Simulation summary

Within DFT (PBEsol), TiHfSi [P4/nmm] is found to have a bulk elastic modulus of 126 GPa.
Within DFT (r2SCAN), Mn2B [I4/mcm] (at 6 GPa) is found to have a volume per atom of 8.4 Å³/atom. Experimentally, Mn2B (I4/mcm) at ambient pressure has a volume of 9.29 Å³/atom (diffraction).
Within DFT (r2SCAN), a sheet of InGaSSe (remark: doubtful) is found to have an E_vac − E_CBM of 3.56 eV.
Within optB86b-vdW, TaSiGe [P3112] (-2.4% uniaxial strain along [0001], other dimensions held) is found to have a density of states within about 0.2 eV of the Fermi energy of 0.331 states/eV per atom.
HfSrP2O8 [P-3m1] was studied in BEEF-vdW, where its m_e* equals 0.77 mₑ.
Within HSE12, Ag2W2NbTi3 [Pmm2] (at 3 GPa) is found to have a volume per atom of 16.5 Å³/atom.
Fe3B [I-42m] (+3% biaxial strain in the (001) plane, other dimensions held) was studied in DFT (PBEsol), where its density of states within about 0.4 eV of the Fermi energy equals 0.869 states/eV per atom, its spin polarization P close to the Fermi level equals -3.37 %, its max. atomic spin moment m_s equals 2.026 μ_B, its E_strain equals 27.44 meV atom⁻¹ and its mean biaxial stress (tension positive) equals 15.08 GPa.
C6H8N2O2 [P21/c] was studied in sX-LDA, where its calculated min. direct gap equals 3.017 eV.
Within DFT (r2SCAN), TaCo3Al2 [P4/mmm] is found to have a calculated band-gap energy of 0.00 eV.
A two-dimensional crystal of Ga2InTeSe2 (+3% uniaxial strain in its plane, at right angles to a shortest lattice vector) was studied in SCAN (remark: doubtful), where its E_vac − E_CBM equals 4.07 eV.
BiAu2Se [R-3m] was studied in DFT (PBEsol) (remark: without LO-TO splitting), where its highest-frequency Γ mode without LO–TO splitting equals 122 cm-1.
Within v2-sregTM, SnFe5 [P-3m1] (-4.5% biaxial strain in the (0001) plane, other dimensions held) is found to have a net magnetization of 1.79 Bohr magnetons per atom.